{"compound": "BaVF6", "space_group": "R-3m, #166", "method": "revPBE0", "computed band gap [eV]": 4.1}
{"compound": "Sc3InN4", "space_group": "P4/mmm, #123", "system": "+1% [001] uniaxial strain", "method": "LDA", "computed band gap [eV]": 0.2}
{"compound": "MnCoPtNi", "space_group": "Pmmm, #47", "system": "under biaxial strain of -0.75% in the (001) plane", "method": "PBEsol+DMFT", "computed band gap [eV]": 0.0}
{"compound": "Sc2ZrIn", "space_group": "P4/mmm, #123", "method": "HSE12s", "computed band gap [eV]": 0.0}
{"compound": "CuScO2", "space_group": "Pna2_1, #33", "system": "at the lattice parameters of CuGaO2", "experimental value": "unstrained CuScO2 (3-layer polytype, R-3m): optical gap 3.88 eV (powder, UV-vis absorption spectra)", "method": "B1WC", "computed band gap [eV]": 2.5}
{"compound": "Ta5NbSi2", "space_group": "P-4m2, #115", "method": "PBEsol+DMFT", "computed band gap [eV]": 0.0}
{"compound": "Zr2N2Se", "space_group": "C2/m, #12", "method": "HSE06", "computed band gap [eV]": 1.1}
{"compound": "MnFe2Co3", "space_group": "P4/mmm", "method": "PBEsol+SOC", "computed band gap [eV]": 0.0}
{"compound": "Ba2CdTe2F2", "space_group": "P-4m2", "method": "LAK", "computed band gap [eV]": 2.4}
{"compound": "Ti2MnTl", "space_group": "P4/mmm, #123", "method": "HSE06", "remark": "doubtful: it relaxed to a cell whose proportions differ from the given one's by over 8%", "computed band gap [eV]": 0.0}
{"compound": "Hf4CN3", "space_group": "Pmmm", "method": "HSE06", "computed band gap [eV]": 0.0}
{"compound": "HfTiMoNi", "space_group": "P4mm, #99", "system": "at the lattice parameters of HfTiMoPd", "method": "HSE06", "computed band gap [eV]": 0.0}
{"compound": "Cd2MgHg2ZnS6", "space_group": "Cm, #8", "system": "under biaxial strain of -2% in the (001) plane", "method": "DD-RSH-CAM", "computed band gap [eV]": 2.3}
{"compound": "CaH2", "space_group": "Fm-3m", "method": "r2SCANh", "computed band gap [eV]": 1.1}
{"compound": "W3Mo", "space_group": "Cmcm, #63", "method": "HSE06", "computed band gap [eV]": 0.0}
{"compound": "LiLuS2", "space_group": "R-3m, #166", "method": "PBEsol", "computed band gap [eV]": 1.7}
{"compound": "double perovskite Ba2CdWO6", "method": "HSE06", "computed band gap [eV]": 4.6}
{"compound": "HfZrV2Ge2", "space_group": "I4mm, #107", "system": "at the lattice parameters of HfZrNb2Ge2", "method": "HSE06", "computed band gap [eV]": 0.0}
{"compound": "Li2CdF6", "space_group": "Fm-3m, #225", "method": "PBEsol", "remark": "doubtful: a missing or small moment may come from starting with too little spin, or none", "computed band gap [eV]": 0.0}
{"compound": "BaPAs", "space_group": "P21/m", "method": "HSEsol", "remark": "doubtful: it relaxed to a cell whose proportions differ from the given one's by over 8%", "computed band gap [eV]": 0.0}
{"compound": "AgSiSb", "space_group": "R3m, #160", "method": "r2SCAN", "computed band gap [eV]": 0.7}
{"compound": "rhombohedral Al4C3", "system": "under biaxial strain of +1% in the (10-10) plane", "experimental value": "unstrained Al4C3 (R-3m): band gap 2.0 eV (approximate value)", "method": "HSE06", "computed band gap [eV]": 2.1}
{"compound": "Mg2AsN3", "space_group": "Cmc21", "method": "DD-RSH-CAM", "computed band gap [eV]": 5.0}
{"compound": "1T-MnSe2", "system": "under biaxial strain of +0.75% in the (0001) plane", "method": "r2SCAN+rVV10", "computed band gap [eV]": 0.0}
{"compound": "Y2O2Te", "space_group": "I4/mmm, #139", "method": "PBEsol", "computed band gap [eV]": 1.0}
{"compound": "SrSn4Se5", "space_group": "Immm", "method": "HSE06", "computed band gap [eV]": 0.5}
{"compound": "LuAlWO6", "space_group": "P312, #149", "method": "AK13", "computed band gap [eV]": 3.5}
{"compound": "GaAlN2", "space_group": "R3m, #160", "method": "HLE17", "computed band gap [eV]": 3.2}
{"compound": "NiPt", "space_group": "Pm-3m, #221", "system": "at the lattice parameters of NiAl", "experimental value": "unstrained Pt0.5Ni0.5 (alloy, disordered fcc, Fm-3m): band gap 0 eV (a metal, no gap)", "method": "HSE06", "computed band gap [eV]": 0.0}
{"compound": "SrHfPdAs2", "space_group": "I-4m2", "method": "HISS", "computed band gap [eV]": 0.5}
{"compound": "TiAuNiAl", "space_group": "F-43m, #216", "method": "HSE06", "computed band gap [eV]": 0.0}
{"compound": "BaPdSiGe2", "space_group": "I4mm", "system": "+3% biaxial strain in the (100) plane", "method": "MS0", "computed band gap [eV]": 0.0}